Simulation summary

Task: estimate the HSE06 result for PbNb2O6 (lead metaniobate) in C2/c.
Answer: calculated Eg 3.98 eV

As measured, La2TeO6 (P212121) has an optical gap of 4.3 eV (roughly, at an unstated temperature, from a diffuse-reflectance Tauc plot, on a powder).
Q: What does HSE06 give for La2TeO6 (lanthanum orthotellurate) in P321?
A: The calculated Eg is 4.73 eV.

Task: estimate the r2SCAN result for ScNbFeAl3 in Cm.
Answer: calculated Eg 0.00 eV

Q: What does r2SCAN+U give for Li2FeAlO4 in P2/m?
A: The calculated Eg is 2.03 eV.

Q: What does HSE06 give for Nd3Sc2Ga3O12 in Ia-3d (remark: 4f levels left out)?
A: The calculated Eg is 5.05 eV.

Task: estimate the HSE06 result for SrSn3F12 in C2.
Answer: calculated Eg 5.00 eV

Q: What does HSE06 give for LiMg4CoF12 in P2_1?
A: The calculated Eg is 4.38 eV.

Task: estimate the HSE06 result for TiGeF6 in P1.
Answer: calculated Eg 4.77 eV

Task: estimate the HSE06 with spin-orbit coupling result for stannite-type Cu2CdSiTe4.
Answer: calculated Eg 1.06 eV

Task: estimate the HSE06 result for RbCuSi2 in Fd-3m.
Answer: calculated Eg 0.00 eV

Task: estimate the HSE06 result for Rb6Al3H4F11 in P4/mmm.
Answer: calculated Eg 3.89 eV

Task: estimate the PBEsol result for Ta24Os5Ir3 in Im-3.
Answer: calculated Eg 0.00 eV

Q: What does HSE06 give for ZnAl2SiN4 in I-42m?
A: The calculated Eg is 4.52 eV.

Task: estimate the HSE06 result for BeAlVO4 in Pnma.
Answer: calculated Eg 3.00 eV

Task: estimate the HSE06 result for Ba2SrGe2Si2Se in Ima2.
Answer: calculated Eg 1.04 eV

Task: estimate the HSE06 result for LiCaCd(BF4)F4 in I-4m2.
Answer: calculated Eg 7.60 eV

Q: What does r2SCAN+U give for AuWSbO6 in P4_2/mnm?
A: The calculated Eg is 1.01 eV.

Task: estimate the HSE06 result for Y3BiO3 in Pm-3n.
Answer: calculated Eg 1.31 eV

Task: estimate the HSE06+D3 result for InNHF in Pmn21.
Answer: calculated Eg 2.28 eV

Task: estimate the HSE06 result for HfZrN2IBr in P21/m.
Answer: calculated Eg 2.07 eV

Q: What does HSE06+D3 give for Sn2TeBr2 in R-3m?
A: The calculated Eg is 1.51 eV.

In the lab, Mg3SbN (Pm-3m) shows a smallest direct gap of 1.3 eV (film, 295 K, optical absorption onset).
Q: What does HSE06 give for antiperovskite Mg3SbN?
A: The calculated Eg is 1.41 eV.

Task: estimate the DD-r2SCANH with spin-orbit coupling result for ZnSO4 in Pnma.
Answer: calculated Eg 8.48 eV

As measured, Bi0.5Na0.5TiO3 (rhombohedral perovskite, R3c) has a band gap of 3.3 eV.
Q: What does DD-RSH-CAM with spin-orbit coupling give for NaBiTi2O6 (sodium bismuth titanate) in I4mm?
A: The calculated Eg is 4.47 eV.

Q: What does HSE06 give for Rh8Zn6Te in P4/mmm?
A: The calculated Eg is 0.00 eV.

Task: estimate the HSE06 result for CuZnAl2GeSi2BN8 in Pc.
Answer: calculated Eg 3.76 eV

Q: What does r2SCAN+rVV10 give for KNbSe2 in P63/mmc?
A: The calculated Eg is 0.88 eV.

Experimentally, V2O5 (Pmmn) has an optical gap of 2.31 eV (powder, diffuse reflectance).
Task: estimate the r2SCAN+rVV10 result for B-vanadium pentoxide in C2/c.
Answer: calculated Eg 1.64 eV

Q: What does HSE06 give for ordered Ba0.2Ca0.8Te in P6_3/mmc?
A: The calculated Eg is 2.11 eV.

Q: What does r2SCAN give for Ba7V4O17 in R-3m?
A: The calculated Eg is 3.45 eV.

Task: estimate the r2SCAN result for BeZnAl2As2Te2 in P-42_1m.
Answer: calculated Eg 2.08 eV

Task: estimate the HSE06 result for Sr2ZrMoO6 in P2_1/c.
Answer: calculated Eg 1.52 eV